Simulation summary

Formula; Space group; Case; Method; Result; experiment
InCrO3; R3c; -; GGA-PBEsol; "largest site-resolved magnetic moment 2.32 μ_B; saturation magnetization 0.00 T; energy of the lowest non-ferromagnetic order relative to the ferromagnetic state -5 meV per magnetic atom"; InCrO3 (Pnma): ordered moment = 2.5 μB (for Cr, at 1.5 K, by neutron diffraction, on a polycrystal)
CeMgF6; Fm-3m; -; GGA-PBE; formation energy -3.6 eV per atom; -
Co4Mn5S8Cl2; P-4m2; -; r2SCAN+rVV10; "largest site-resolved magnetic moment 4.07 μ_B; saturation magnetization 0.00 T; energy of the lowest non-ferromagnetic order relative to the ferromagnetic state -192 meV per magnetic atom"; -
Cs2Ni(PO4)(OH); P21/m; bands: r2scan; r²SCAN; "bandwidth W of the frontier d manifold 0.50 eV; magnitude of the largest tight-binding hopping matrix element of the frontier d bands 0.073 eV; spread of the on-site energies of the frontier d orbitals 0.17 eV"; -
beryllium phosphorus nitride; P21/m; -; GGA-PBE; "theoretical density 3.14 g/cm^3; energy above the convex hull of competing phases 147 meV/atom; energy of cohesion 5.05 eV per atom"; -
Ba6EuS7; R-3; -; GGA-PBE; net magnetic moment μ 0.5 μB/atom; -
BaBiO2Cl; Cmcm; -; G0W0 with spin-orbit coupling; theoretical E_gap 4.7 eV; band gap = 3.71 eV (powder, UV-vis diffuse reflectance)
Cs5Nb2S4Br9; Immm; -; HSE; theoretical E_gap 2.8 eV; -
LiLa2IrO6; P21/c; -; GGA-PBE; net magnetic moment μ 0.2 μB/atom; -
Na2SnSe3; P21/c; -; r2SCAN+rVV10; V/N 27 Å3/atom; -
ScNbAl6; P4/mmm; -; r²SCAN; "rigidity modulus 87 GPa; tensile modulus 207 GPa"; -
MoO3; Pm; -; G0W0 with the Bethe-Salpeter equation (from r2SCAN); "G0W0-BSE energy of the first direct exciton 2.52 eV; theoretical E_b of the optical-gap exciton 0.28 eV"; -
NaFe11O16; Cm; -; r2SCAN+U; "saturation magnetization 0.57 T; energy of the lowest non-ferromagnetic order relative to the ferromagnetic state -146 meV per magnetic atom"; -
Na2CoF4; Fd-3m; -; r2SCAN+U; "largest site-resolved magnetic moment 2.55 μ_B; saturation magnetization 0.00 T; energy of the lowest non-ferromagnetic order relative to the ferromagnetic state -1 meV per magnetic atom"; -
Pb2Ru2O7; P2/c; -; r²SCAN; "theoretical density 6.53 g/cm^3; energy above the convex hull of competing phases 114 meV/atom; energy of cohesion 4.56 eV per atom"; -
CoFeVO5; C2/c; transition: Néel; r2SCAN+U fit to orders, Monte Carlo; T_N (fit to magnetic configurations) 217 K; -